When Na2Co2TeO6 in C2/m, No. 12 is calculated with r²SCAN+U, the energy separation to the next valence band of the same spin is 0.06 eV. When RbTa3O6(TeO3)2 in Pbcm, No. 57 is calculated with DFT (r2SCAN), the E_above_hull is 0.0 meV atom⁻¹, the atomisation energy per atom is 5.92 eV/atom, the crystal density is 6.83 g/cm3 and the ΔHf (incl. SOC) is -2.397 eV/atom. When La6IrGe2 in P-62m is calculated with DFT (r2SCAN), the avg. Im ε_inter for λ from 800 to 2500 nm is 44. When Na2Pr4O2Cl9 in P21/m, No. 11 is calculated with DFT (r2SCAN), the V/N is 24.9 A^3/atom. In the lab, it shows a volume of 24.35 Å³/atom (diffraction). When Zr4TaZn3 in P4/mmm, No. 123 is calculated with DFT (r2SCAN), the V/N is 19.0 A^3/atom. When La5Pt2Al3 in Cmcm is calculated with DFT (r2SCAN), the heat of formation is -0.75 eV/atom. We ran DFT (r2SCAN) on the 119Sn Mössbauer spectrum of CaPt2Sn2 in P21/m and found that its mean IS (vs. CaSnO3 or SnO2) is 1.67 mm/s. When YScZn in P63/mmc, No. 194 is calculated with DFT (r2SCAN), the ħω_p is 1.34 eV, the root-mean-square Fermi velocity is 2.84 ×10⁵ m/s, the interconnect figure of merit ρλ is 83.0 ×10⁻¹⁶ Ω m², the ωp,min is 1.19 eV, the maximum plasma frequency is 1.59 eV and the ρλ product along the best axis is 59.5 ×10⁻¹⁶ Ω m². When Ba2Ac2S5 in Cmce is calculated with r²SCAN+rVV10, the E_above_hull is 10 meV atom⁻¹, the atomisation energy per atom is 5.58 eV/atom, the crystal density is 5.74 g/cm3 and the ΔHf (incl. SOC) is -2.524 eV/atom. We ran DFT (r2SCAN) on La6ZrO12 in R-3, No. 148 and found that its theoretical insulating-spin bandgap is 4.78 eV. We ran DFT (r2SCAN) on V5FeRu6 in Cmmm, No. 65 and found that its V/N is 13.4 A^3/atom. We ran r²SCAN+rVV10 on ThSbTe in P4/nmm, No. 129 and found that its mean Th Bader volume is 23.6 Å³, its mean Sb Bader volume is 29.2 Å³ and its mean Te Bader volume is 36.6 Å³.